First-principles data

quaternary Heusler MnRhCoSn (F-43m) was studied in MS-B86bl, where its near-Fermi-level density of states (DOS, window half-width ≈ 0.2 eV) equals 0.293 states/eV per atom, its mean Fermi speed equals 6.391 10⁵ m/s, its spin polarisation of the electronic states near the Fermi level equals 63.22 % and its largest local magnetic moment (spin contribution) equals 3.604 μB.
A neutral Bi monovacancy (V_{Bi}) (site 2 of 2) in rhombohedral FeCuBi2O6 (R3, rhombohedral) (calculated in a cell of 40 atoms) was studied in PBEsol (remark: not the ground state), where its total magnetization of the cell equals 9 μB and its largest local magnetic moment (spin contribution) equals 2.213 μB.
Ni3Cu5 (Cmmm) was studied in r2SCAN, where its B_0 equals 187 GPa.
Within HSE06, a neutral Sb monovacancy (V_{Sb}) (site 4 of 5) in triclinic In3Ga4As2Sb5 (P1, triclinic) (28-atom cell, chemical potentials of the pure elements) (remark: doubtful: it includes the strain energy of another functional's geometry) is found to have a defect formation enthalpy ΔH_f of 2.88 eV.
Within LDA, neutral Ru on the Al site (Ru_{Al}) (10-fold site) in rhombohedral RuPtAl4 (R-3m, rhombohedral) (24-atom cell, chemical potentials of the pure elements) (remark: doubtful: it includes the strain energy of another functional's geometry) is found to have a defect formation enthalpy ΔH_f of 1.80 eV.
A neutral Ar interstitial in Sr2PdCu4Sb3 (P-4m2) (30-atom cell) was studied in r2SCAN, where its greatest distance moved by any host atom equals 1.877 Å.
Within r2SCAN, orthorhombic BaSrCdAs2(100) surface (Cmc21, orthorhombic) (9.0 Å thin film) is found to have a specific surface energy of 0.85 J/m2.
Within r2SCAN, tetragonal SrMnSi(100) surface (P4/nmm, tetragonal) (5.9 Å thin film) is found to have a net magnetic moment μ of 0.80 μ_B/atom.
trigonal GeSi3C3Sn (P3m1, trigonal) was studied in PET-OMAD-S (machine-learned potential), where its heat of formation equals 0.34 eV/atom.
Within LDA, rhombohedral Ba2PtAl (R3m, rhombohedral) is found to have a near-Fermi-level density of states (DOS, window half-width ≈ 0.2 eV) of 1.063 states/eV per atom.
Within PBEsol, V substituting for Li in LiLa2FeO6 (R-3) (1 in 4) (remark: not the ground state) is found to have a total magnetization of the cell of 14 μB and a largest local magnetic moment (spin contribution) of 2.874 μB.
Sn substituting for I (site 1 of 2) in RbAuI4O12 (C2) (1 in 8) was studied in HLE16 (remark: doubtful), where its calculated largest energy gap near the Fermi level equals 0.500 eV. Experiment gives undoped RbAuI4O12 (C2) a band gap of 2.5 eV.
Au substituting for Zn (site 2 of 2) in Ti12AgZn3 (P4/mmm) (1 in 6) was studied in r2SCAN+SOC, where its near-Fermi-level density of states (DOS, window half-width ≈ 0.4 eV) equals 1.251 states/eV per atom.
Within r2SCAN, orthorhombic Zr3TiGe2 (Fmm2, orthorhombic) is found to have a near-Fermi-level density of states (DOS, window half-width ≈ 0.4 eV) of 0.573 states/eV per atom and a mixing enthalpy with respect to I4/mcm Zr2Ge and I4/mcm Ti2Ge of 32.44 meV/atom.
HgZn3S3Te (P3m1) was studied in r2SCAN+D3(BJ), where its calculated largest energy gap near the Fermi level equals 0.235 eV and its calculated energy separation between the highest filled and lowest empty states equals 0.235 eV.
cubic Cs2MnI6 (Fm-3m, cubic) was studied in MS0, where its heat of formation equals -1.13 eV/atom.
tetragonal Cd2SeTe (P4/nmm, tetragonal) was studied in r2SCAN+rVV10, where its near-Fermi-level density of states (DOS, window half-width ≈ 0.4 eV) equals 0.269 states/eV per atom.
Within r2SCAN, Fe replacing Ir (Fe_{Ir}) in monoclinic MgIrP (P21/c, monoclinic) (sublattice concentration 1/8) is found to have a unit cell dimension a of 5.319 Å, a lattice constant b of 5.167 Å, a lattice parameter c of 7.401 Å, an average distance from the dopant site to its 3 nearest neighbors of 2.158 Å and a ΔV_atom/V_atom of -1.642 %.
Within PET-OMat-S (machine-learned potential), Cl replacing C (Cl_{C}) in antifluorite Mg2C (sublattice concentration 1/16) is found to have a substitutional energy of 0.85 eV.
orthorhombic In3AlAs4 (Amm2, orthorhombic) was studied in PBEsol+D3(BJ) (remark: doubtful: it includes the strain energy of another functional's geometry), where its heat of formation equals -0.16 eV/atom.
A neutral Ni monovacancy (V_{Ni}) in tetragonal Hf2RhNiCu2Al2 (P-4m2, tetragonal) (32-atom cell, chemical potentials of the pure elements) was studied in PBEsol, where its defect formation enthalpy ΔH_f equals 1.75 eV.
hexagonal Ti3Pt2NiAl3 (P-62m, hexagonal) was studied in PET-OMat-S (machine-learned potential), where its Voigt–Reuss–Hill shear modulus equals 61.33 GPa, its Young's modulus E in the Hill approximation equals 161.4 GPa, its elastic stiffness c11 equals 237.7 GPa, its elastic stiffness c12 equals 104.7 GPa, its elastic stiffness c13 equals 126.9 GPa and its elastic stiffness c33 equals 153.2 GPa.
A neutral P-on-As antisite in CaNi4AsP2 (P4/mmm) (32-atom cell, from the pure elements) was studied in HSE06 (remark: doubtful: it includes the strain energy of another functional's geometry), where its defect formation enthalpy ΔH_f equals -0.55 eV.
tetragonal LaRhAsF (P4/nmm, tetragonal) was studied in HSE06, where its calculated electronic band gap equals 0.00 eV.